Hf2NbVSi4 (Pmmm) | DFT-PBE | DOS within ~0.2 eV of E$_F$: 0.587 states/eV per atom
L10 NiFe (P4/mmm), +3.6% shear strain between [110] and [001] | DFT-PBEsol | DOS within ~0.2 eV of E$_F$: 0.641 states/eV per atom | mean carrier speed at the Fermi energy: 4.518 10⁵ m/s | spin polarisation near the Fermi level: -31.72 % | largest atomic spin magnetic moment: 2.531 μ_B | E$_{strained}$ − E$_{unstrained}$: 6.440 meV per atom | τ: 5.266 GPa; vs observed: unstrained Fe0.5Ni0.5 (alloy, Fm-3m): ordered moment 2.6 μB (for Fe, neutron diffraction and magnetometry)
Ba$_2$SnS$_4$ (#40) | DFT-PBE | density: 3.976 g cm⁻³ | average nearest-neighbor distance ⟨d$_{NN}$⟩: 2.606 Å | cell length a: 10.45 Å | lattice parameter b: 10.93 Å | unit-cell parameter c: 7.628 Å | mean first-shell distance ⟨R⟩ for the Ba site: 3.193 Å; vs observed: Ba2SnS4 (α, modified β-K2SO4 type, P21/c): density 4.09 g/cm³
CoTi$_2$Al (#160) | DFT (LDA) | DOS within ~0.2 eV of E$_F$: 1.029 states/eV per atom | mean carrier speed at the Fermi energy: 1.873 10⁵ m/s | largest atomic spin magnetic moment: 0.068 μ_B
MoN (#186), at 10 GPa, started as wurtzite | PET-MAD-S 1.6 (machine-learned potential) | enthalpy difference with respect to the NiAs-type structure: 363.5 meV per atom
trigonal Te, -1.6% biaxial strain in the (0001) plane | PBE+D3 | atomic volume: 33.0 Å^3/atom; vs observed: unstrained Te (P3121): volume 33.99 Å³/atom (diffraction)
HfSSe (#156), +1% biaxial strain in the (0001) plane, other dimensions held | GW (G₀W₀@PBE) | calculated band gap: 1.45 eV
Ba2TiSnO6 (P4/mmm) | PBE+U | calculated band gap: 1.94 eV
LiHg (#166) | DFT-PBE (remark: doubtful: it includes the strain energy of another functional's geometry) | ΔE$_f$: -0.25 eV/atom; vs observed: LiHg (Pm-3m): formation enthalpy -88 kJ/mol
TiRu (#129) | DFT (r2SCAN) | DOS within ~0.2 eV of E$_F$: 0.777 states/eV per atom | mean carrier speed at the Fermi energy: 3.543 10⁵ m/s
B$_2$AsSb (#160) | LAK (remark: doubtful: it includes the strain energy of another functional's geometry) | ΔE$_f$: 0.20 eV/atom
Ga4Al4As7Sb (Pm), -3% uniaxial strain along [001] | DFT-PBEsol | calculated band gap: 0.42 eV
C, sheet, +1% uniaxial strain in its plane, at right angles to a shortest lattice vector | hybrid DFT (HSE06) | calculated band gap: 0.00 eV
LiZn$_3$ (#225) | DFT-PBE | density: 5.880 g cm⁻³ | average nearest-neighbor distance ⟨d$_{NN}$⟩: 2.651 Å | cell length a: 6.122 Å | average distance from the Zn site to its 12 nearest neighbors: 2.788 Å
Ti$_4$ZnPbC$_2$ (#187) | DFT (r2SCAN) | DOS within ~0.2 eV of E$_F$: 0.397 states/eV per atom
PbRuO$_3$ (#221) | DFT (r2SCAN) | magnetic moment: 0.41 Bohr magnetons per atom
TiSiO$_4$ (#187), +1% uniaxial strain along [1-100] | PET-OMAD-S (machine-learned potential) | atomic volume: 20.6 Å^3/atom
TiO2(B) (C2/m), -2% biaxial strain in the (001) plane | DFT-PBEsol | maximum first-shell Ti–neighbour separation r$_{max}$: 2.144 Å | strain along the (001) plane normal: 1.772 %
WMoS$_2$Se$_2$ (#187), +1.5% uniaxial strain along [1-100] | PBE+D3(BJ) | orientationally averaged effective hole mass (harmonic average): 0.724 m₀ | E$_{strained}$ − E$_{unstrained}$: 2.612 meV per atom | uniaxial stress (tension positive): 2.974 GPa
Na$_2$Li$_2$TeSe (#160) | DFT-PBE | effective mass of electrons: 0.26 m₀
Ru$_2$FePb (#225) | SevenNet-l3i5 (machine-learned potential) | atomic volume: 15.5 Å^3/atom
InAlO$_3$ (#194) | DFT-PBEsol | calculated band gap: 2.29 eV
In3Al3N4Sb2 (P3m1) | DFT-PBEsol | DOS within ~0.4 eV of E$_F$: 0.208 states/eV per atom
Cd6S3Se2Te (Cm), -1% uniaxial strain along [001] | HSE06@PBE | calculated band gap: 1.32 eV